- NaTl2AsF6 (space group Fm-3m): HSE06 calculated band gap 4.90 eV
- Na5InBr6 (space group C2/m): HSE06 calculated band gap 3.88 eV
- Rb2AsOF5 (space group I4mm): r²SCAN calculated band gap 4.24 eV
- K2NiVS4 (space group Fddd): HSE06 calculated band gap 1.95 eV
- Cs2Rb3NaCl6 (space group C2/m): HSE06 calculated band gap 6.13 eV
- Y6RhBr10 (space group P-1): HSE06 calculated band gap 0.49 eV
- C3H12Li2N6O7S (space group C2/c): r2SCAN+rVV10 calculated band gap 5.95 eV
- BaSrMnZn2As2O2 (space group I4mm): HSE06 calculated band gap 0.00 eV
- Be2ZnH6 (space group Ibam): r²SCAN calculated band gap 5.17 eV
- monoclinic iron germanide: HSE06 calculated band gap 0.00 eV; vs experiment: FeGe (hexagonal kagome (CoSn type), P6/mmm): band gap = 0 eV (metallic, no gap)
- NaCuSc2Se4 (space group Cmcm): r²SCAN calculated band gap 0.76 eV
- ordered Rb0.5K0.5N3 (space group I422): HSE06 calculated band gap 5.53 eV